| crystal | symmetry | system | theory | volume [Å³/atom] | lab value |
|---|---|---|---|---|---|
| ordered Ca$_2$Mg$_{0.5}$Hg$_{0.5}$P$_2$ | Cm | - | hybrid DFT (HSE06) | 24 | - |
| CdPb$_2$O$_2$Cl$_2$ | C2/m | - | hybrid DFT (HSE06) | 23 | - |
| FeBaH$_8$ | I-4m2 | spin polarization neglected | DFT (r2SCAN) | 9 | - |
| tetragonal Pb$_2$CsCl$_5$ | I4/mcm | - | DFT-PBE | 33 | volume 30.19 Å³/atom (223 K, diffraction) |
| Cr$_2$CsF$_6$ | C2/m | - | PBE+U | 17 | - |
| Ni$_3$Ca$_2$S$_2$ | R-3m | - | DFT (r2SCAN) | 19 | - |
| MgSb$_2$O$_6$ | P-31m | - | r²SCAN+rVV10 | 13 | MgSb2O6 (P42/mnm): volume 10.97 Å³/atom (diffraction) |
| Li2ScCu2Al | P4mm | - | DFT-PBE | 16 | - |
| As$_2$O$_3$ | Fdd2 | - | r²SCAN+D4 | 18 | As2O3 (P21/c): volume 15.30 Å³/atom (diffraction) |
| InMgKSb$_2$ | Pmc2$_1$ | - | r²SCAN+rVV10 | 33 | - |
| Al$_2$Ga$_2$CaBa$_2$ | Immm | - | DFT (r2SCAN) | 31 | - |
| SnAgMgLi | F-43m | - | DFT (r2SCAN) | 19 | - |
| Li$_6$TeO$_6$ | R-3 | - | DFT-PBE | 10 | volume 9.69 Å³/atom (diffraction) |
| C36 Fe$_2$Sc | - | - | DFT (r2SCAN) | 15 | Fe2Sc (Fd-3m): volume 14.53 Å³/atom (diffraction) |
| AgKO$_2$ | Cmcm | - | DFT (r2SCAN) | 19 | - |
| FeAsSe | Pmn21 | - | DFT-PBEsol | 16 | - |